First-principles data

[PBE+D3(BJ)] AsClCoZn in No. 8 (remark: not the ground state): calculated band gap = 0.00 eV
[DFT (r2SCAN)] AlGaN2 in No. 156: calculated band gap = 3.39 eV
[r2SCAN+rVV10] trigonal Te in No. 154: calculated band gap = 0.28 eV [observed: band gap = 0.33 eV]
[vdW-DF-cx] As2Ga6PSb3 in No. 6, +1.5% uniaxial deformation along [001]: calculated band gap = 0.00 eV